| Compound | Space group | Theory | Remark | Computed band gap [eV] | measured |
|---|---|---|---|---|---|
| monoclinic Cu₂MgGeO₄ | P2/c, #13 | HSE06 with spin-orbit coupling | - | 2.5 | - |
| monoclinic KErSi₂O₆ | C2/c, #15 | hybrid DFT (HSE06) | 4f levels left out | 6.9 | - |
| tetragonal CdAl₂SiAs₄ | I4̄, #82 | hybrid DFT (HSE06) | - | 1.6 | - |
| rhombohedral Ga₂AlS₄ | R3̄m, #166 | DD-r²SCANH with spin-orbit coupling | - | 2.9 | - |
| monoclinic EuMg₇Ga₈Al₈O₃₂ | C2, #5 | hybrid DFT (HSE06) | - | 0.4 | - |
| cubic Cs₂HfTa₃O₉F₃ | P2₁3, #198 | hybrid DFT (HSE06) | - | 6.0 | - |
| cubic Mn₄GeSe₈ | F4̄3m, #216 | DFT (r2SCAN) | - | 0.0 | - |
| orthorhombic CaTbScO₄ | P2₁2₁2₁, #19 | hybrid DFT (HSE06) | 4f levels left out | 6.1 | - |
| monoclinic La₇Nb₁₆N₃₂ | Pm, #6 | DFT (r2SCAN) | - | 0.0 | - |
| hexagonal MgMn₆Sn₄Si₂ | P6/mmm, #191 | DFT (r2SCAN) | - | 0.0 | - |
| monoclinic Ba₂Bi₂O₅ | P2₁/c, #14 | hybrid DFT (HSE06) | - | 2.9 | - |
| tetragonal KIn₆As₅Te₂ | P4̄m2, #115 | hybrid DFT (HSE06) | - | 0.6 | - |
| orthorhombic CsBaH₃ | Pnma, #62 | hybrid DFT (HSE06) | - | 3.2 | - |
| GeB4O7 | P2/c | DFT (r2SCAN) | - | 3.7 | - |
| cubic Rb₃SbTe₄ | I4̄3m, #217 | hybrid DFT (HSE06) | - | 1.3 | - |
| tetragonal Li₂SrSiO₄ (lithium strontium orthosilicate) | I4̄2m, #121 | hybrid DFT (HSE06) | - | 7.0 | - |
| full-Heusler HfMnRh₂ | - | DFT (r2SCAN) | - | 0.0 | - |
| 2H delafossite CuCoO₂ | - | hybrid DFT (HSE06) | - | 2.5 | - |
| orthorhombic CuV₂O₆ (copper metavanadate) | Cmmm, #65 | hybrid DFT (HSE06) | - | 3.6 | - |
| monoclinic HoTi₃₁C₃₁H | C2/m, #12 | DFT (r2SCAN) | 4f levels left out | 0.0 | - |
| monoclinic SrLaGaSnO₆ | P2₁, #4 | hybrid DFT (HSE06) | - | 4.4 | - |
| hexagonal CuNbSe₂ | P6₃mc, #186 | r²SCAN+rVV10 | - | 0.0 | - |
| 3C-silicon carbide | F4̄3m, #216 | hybrid DFT (HSE06) | - | 2.2 | band gap = 2.3 eV (β (cubic, 3C)) |
| hexagonal TiRe₅N₃ | P6₃mc, #186 | hybrid DFT (HSE06) | - | 0.0 | - |
| UO2(SeO4) | P21/c | hybrid DFT (HSE06) | - | 4.4 | - |
| triclinic BiNb₅O₁₅ | P1̄, #2 | hybrid DFT (HSE06) | - | 2.9 | - |
| rhombohedral CaCd₃Sb₄O₁₄ | R3̄m, #166 | hybrid DFT (HSE06) | - | 2.3 | - |
| Sr7Sn(BO3)6 | R-3 | hybrid DFT (HSE06) | - | 5.7 | - |
| trigonal MgTa₂O₆ (magnesium tantalate) | P3̄1m, #162 | hybrid DFT (HSE06) | - | 5.3 | MgTa2O6 (P42/mnm): optical gap = 4.28 eV (at an unstated temperature, from the absorption edge in transmission, on a single crystal) |
| orthorhombic SrGdAlO₄ | Cmcm, #63 | hybrid DFT (HSE06) | - | 4.7 | - |
| Ag5MgBeAl5Te12 | P1 | HSEsol | - | 2.2 | - |
| tetragonal NaRuO₄ (sodium perruthenate) | I4₁/a, #88 | hybrid DFT (HSE06) | - | 1.5 | - |